In the lab, unstrained FeCo2Ge (Fm-3m) shows a saturation moment per atom of 1.525 μB (polycrystal, magnetometry). DFT (LDA) gives Heusler FeCo2Ge in Fm-3m ((110) biaxial strain, ε = -3%) a magnetic moment of 1.23 μB per atom.
HISS+SOC predicts that TiPt3Li2 in Cmmm has an average volume per atom of 13.6 Å^3/atom.
DFT (PBEsol) predicts that NbCo3B2 in P6/mmm has a K0 of 296 GPa.
Experimentally, SrPbO3 (Pnma) has a band gap of 1.76 eV (optical). HISS predicts that strontium plumbate in R-3c has a calculated smallest valence-to-conduction band gap at the same k-point of 1.766 eV.
hybrid DFT (HSE06) gives BaZrAs2 in P63/mmc (+1% biaxial strain in the (10-10) plane) a DOS near EF (about ±0.2 eV) of 0.100 states/eV per atom.
When MoC (hexagonal) is measured, the Poisson's ratio is 0.204. When MoC (phase not stated) is measured, the Debye temperature is 620 K. MACE-MPA-0 (machine-learned potential) gives γ-MoC in P-6m2 an elastic stiffness coefficient c44 of 111.2 GPa, a ν_VRH of 0.324, a polycrystalline P-wave velocity of 8.021 km/s, a transverse acoustic velocity vT in polycrystalline form of 4.096 km/s and a θD^el of 628.4 K.
DFT (r2SCAN) predicts that Sc3Ga2Al3P8 in Cmm2 has a ΔHf of -0.78 eV atom⁻¹.
AM05 predicts that Cs4RbAuO2Se in P4/mmm has a calculated smallest valence-to-conduction band gap at the same k-point of 1.455 eV.
DFT (r2SCAN) predicts that Fe7Ga in I4/mmm has a DOS near EF (about ±0.2 eV) of 0.532 states/eV per atom, a spin polarization ratio near the Fermi energy of -35.37 %, a G_Hill of 58.36 GPa, a Young's modulus (Voigt–Reuss–Hill average) of 156.9 GPa, an elastic stiffness coefficient c11 of 285.0 GPa and an elastic stiffness coefficient c12 of 90.38 GPa.
DFT (r2SCAN) gives Sr2LuFeO6 in Fm-3m a K0 of 161 GPa.
PET-OMat-S (machine-learned potential) predicts that HfMoN2 in P-6m2 (4 GPa) has an average volume per atom of 11.0 Å^3/atom.
hybrid DFT (HSE06) predicts that Cd3Zn4SSe6 in Cm (ε_[010] = +0.75%, uniaxial) has a calculated smallest valence-to-conduction band gap at the same k-point of 1.933 eV, an energy difference ΔE with respect to the unstrained lattice of 0.233 meV per atom and a uniaxial stress (tension positive) of 0.471 GPa.
WC predicts that WRu4 in I4/m (using the WAl4 cell parameters) has a DOS near EF (about ±0.2 eV) of 1.227 states/eV per atom.
DFT (PBEsol) predicts that Au3InSb2 in Cmcm has an average volume per atom of 22.7 Å^3/atom.
PBEsol+D3 predicts that SnZnTe2 in P3m1 has an average volume per atom of 31.9 Å^3/atom.
DFT (r2SCAN) gives LuZn2 in P6/mmm a DOS near EF (about ±0.2 eV) of 0.486 states/eV per atom and a Fermi velocity averaged over the Fermi surface of 6.803 10⁵ m/s.